compound	symmetry	system	functional	remark	result	experiment
Zn3S2Se	P3m1	(11-20) surface, 3.9 Å film	GGA-PBEsol	-	ionization potential 5.98 eV	-
ilmenite-type LiTaO3	R-3	(11-20) surface, 5.3 Å film	HSE06@PBE	-	ionization potential 8.21 eV	-
Si2GeSn	P3m1, #156	-	r²SCAN	-	volume per atom 24.2 Å³ per atom	-
hexagonal ZnTe	P6_3mc, #186	Cl_Te center, 1 in 18	MACE-MPA-0+D3(BJ) (machine-learned potential)	-	energy of substitution -0.75 eV	-
WRuO4	Cmmm, #65	(1 0 0) surface plane, 13.5 Å film	GGA-PBEsol	-	⟨d_NN⟩ 1.916 Å; geometric slab thickness excluding atomic radii 13.41 Å; shortest interatomic distance 1.798 Å	-
fluorite CdF2	-	-	PET-MAD-S 1.6 (machine-learned potential)	-	volume per atom 13.0 Å³ per atom	volume = 13.03 Å³/atom (diffraction)
skippenite (Bi2Se2Te)	-	two-dimensional crystal, 2 layers	RPBE+D3	-	CBM depth below vacuum 4.79 eV	-
Zn2InAlGa2O8	Cm	-	GGA-PBE	doubtful	hole effective mass (harmonic mean over directions) 1.388 m_e	-
LiFeAs	P4/nmm, #129	V_Li^0 center, 24-atom cell	GGA-PBEsol	doubtful	mean outward displacement of first-shell atoms from the defect site -0.020 Å; greatest distance moved by any host atom 0.057 Å	-
rock-salt LiBr	-	(0 0 1) surface plane, 13.8 Å film	r²SCAN	-	ionization potential 6.93 eV	-
GeSi3O8	P2/m	neutral O interstitial, 48-atom cell	LDA	-	calculated largest gap near E_F 3.095 eV; calculated energy gap between occupied and unoccupied states 3.095 eV	-
NbS2	-	neutral S vacancy in a sheet, 36-atom cell, Nb-rich	GGA-PBE	-	energy of formation -0.39 eV	-